Computed values

According to PBE+D3(BJ), Sb replacing Se (Sb_{Se}) (site 1 of 4) in Mo4Se4TeS3 (Cm, monoclinic) (1 of 8 replaced) has a cell parameter a of 26.40 Å, a lattice constant b of 3.257 Å, a unit cell dimension c of 5.624 Å, an average bond length at the dopant site (3 nearest neighbors) of 2.760 Å and a relative change in volume per atom of 0.975 %. At the DFT-PBEsol level, Ta2AsP (Imm2, orthorhombic) shows a cell parameter a of 3.349 Å, a lattice constant b of 3.389 Å, a unit cell dimension c of 11.45 Å, a density of 11.96 g/cm3, a mean distance to the closest neighbouring atom of 2.535 Å and a shortest nearest-neighbor distance of 2.506 Å. At the DFT (r2SCAN) level, C substituting for N (site 1 of 6) in InAl5N6 (Cm) (1 in 18) shows a cell parameter a of 11.71 Å, a lattice constant b of 3.186 Å, a unit cell dimension c of 7.492 Å, an average bond length at the dopant site (4 nearest neighbors) of 2.015 Å and a relative change in volume per atom of 0.889 %. According to DFT (r2SCAN), N substituting for O (6-fold site) in La2CuO4 (Cmce) (6.25% N) has a cell parameter a of 5.317 Å, a lattice constant b of 13.19 Å, a unit cell dimension c of 5.390 Å, an average bond length at the dopant site (2 nearest neighbors) of 1.873 Å and a relative change in volume per atom of -0.839 %. At the DFT-PBEsol level, Zr4HfSe10 (R-3m, rhombohedral) shows a cell parameter a of 4.949 Å, a unit cell dimension c of 44.93 Å, a density of 6.969 g/cm3, a mean distance to the closest neighbouring atom of 2.666 Å and a shortest nearest-neighbor distance of 2.642 Å. At the DFT-PBEsol level, HfSnO4 (Cmmm, orthorhombic) shows a cell parameter a of 6.774 Å, a lattice constant b of 6.825 Å and a unit cell dimension c of 3.195 Å. In the lab, Co2Si (Pnma) shows a = 4.906, b = 3.729, c = 7.09 Å (powder, Guinier X-ray diffraction, on the paper's own axes) and a density of 7.46 g/cm³ (X-ray). According to DFT-PBE, Co2Si (Pnma, orthorhombic) has a cell parameter a of 4.878 Å, a lattice constant b of 3.711 Å, a unit cell dimension c of 7.037 Å, a density of 7.610 g/cm3, a mean distance to the closest neighbouring atom of 2.304 Å and a shortest nearest-neighbor distance of 2.290 Å. At the DFT-PBEsol level, Sn3Si5 (P1, triclinic) shows a cell parameter a of 4.098 Å, a lattice constant b of 7.152 Å and a unit cell dimension c of 7.207 Å. According to DFT (LDA), an ultrathin sheet of GeS has a cell parameter a of 3.792 Å, a mean distance to the closest neighbouring atom of 2.340 Å, a separation of the outermost nuclei along the surface normal of 2.340 Å and an average nearest-neighbor distance around Ge (CN = 5) of 2.613 Å. Experiment gives LiO (P63/mmc) a = 3.183, c = 7.726 Å (diffraction) and a density of 2.31 g/cm³. According to DFT-PBEsol, Föppl-structure LiO has a cell parameter a of 3.125 Å, a unit cell dimension c of 7.558 Å, a density of 2.383 g/cm3, a mean distance to the closest neighbouring atom of 1.787 Å and an average O nearest-neighbor distance of 1.531 Å. According to DFT-PBEsol, Hf substituting for Ta in M'-YTaO4 (P2/c) (1 in 4) has a cell parameter a of 5.130 Å, a lattice constant b of 5.399 Å, a unit cell dimension c of 5.286 Å, an average bond length at the dopant site (6 nearest neighbors) of 2.094 Å and a relative change in volume per atom of 0.205 %. According to DFT-PBE, TlMgH3 (Pm-3m, cubic) has a cell parameter a of 4.039 Å. According to DFT (r2SCAN), MoNa2O4 (I41/amd, tetragonal) has a cell parameter a of 6.400 Å and a unit cell dimension c of 9.058 Å. At the rev-vdW-DF2 level, Cr replacing Ta (Cr_{Ta}) in WTaS4 (P-6m2, hexagonal) (1 of 4 replaced) shows a cell parameter a of 3.216 Å, a unit cell dimension c of 12.22 Å, an average bond length at the dopant site (6 nearest neighbors) of 2.353 Å and a relative change in volume per atom of -2.183 %. At the DFT-PBE level, cubic Rb2GeF6 shows a cell parameter a of 8.736 Å, a density of 3.562 g/cm3, a mean distance to the closest neighbouring atom of 2.120 Å and an average nearest-neighbor distance around Rb (CN = 12) of 3.108 Å. At the DFT-PBE level, As replacing Si (As_{Si}) in MnSi2 (I4/mcm, tetragonal) (1 of 16 replaced) shows a cell parameter a of 5.689 Å, a unit cell dimension c of 4.693 Å, an average bond length at the dopant site (5 nearest neighbors) of 2.470 Å and a relative change in volume per atom of 0.907 %. According to DFT-PBE, Bi4YLaLi6 (P2/m, monoclinic) has a cell parameter a of 7.442 Å, a lattice constant b of 4.697 Å and a unit cell dimension c of 8.139 Å. According to DFT-PBEsol, IrTiO4 (Cmmm, orthorhombic) has a cell parameter a of 6.413 Å, a lattice constant b of 6.449 Å and a unit cell dimension c of 3.060 Å. According to DFT-PBEsol, a (11-20) film of AuAg (about 7 Å thick) has a cell parameter a of 4.730 Å, a lattice constant b of 4.964 Å, a mean distance to the closest neighbouring atom of 2.769 Å and a separation of the outermost nuclei along the surface normal of 5.624 Å. At the DFT (r2SCAN) level, Si replacing N (Si_{N}) in InN (1 of 18 replaced) shows a cell parameter a of 3.578 Å, a unit cell dimension c of 5.837 Å, an average bond length at the dopant site (4 nearest neighbors) of 2.474 Å and a relative change in volume per atom of 3.456 %. According to DFT-PBEsol, W replacing Mo (W_{Mo}) in Mo4ZrHf (F-43m, cubic) (doped with 25% tungsten) has a cell parameter a of 7.526 Å, an average bond length at the dopant site (6 nearest neighbors) of 2.668 Å and a relative change in volume per atom of 0.485 %. According to DFT-PBE, CoMnLi2As2 (P-4m2, tetragonal) (remark: doubtful) has a cell parameter a of 3.808 Å and a unit cell dimension c of 6.225 Å. According to PBE+D3(BJ), SnTiSe4 (C2/m, monoclinic) has a cell parameter a of 13.33 Å, a lattice constant b of 3.631 Å, a unit cell dimension c of 6.621 Å, a density of 5.737 g/cm3, a mean distance to the closest neighbouring atom of 2.598 Å and a conventional unit cell angle β of 119.4 degrees. At the r2SCAN+D3(BJ) level, Cl replacing S (Cl_{S}) (site 1 of 5) in Hf3S5Se (P3m1, trigonal) (1 of 20 replaced) shows a cell parameter a of 3.631 Å, a unit cell dimension c of 17.81 Å, an average bond length at the dopant site (3 nearest neighbors) of 2.646 Å and a relative change in volume per atom of -0.281 %.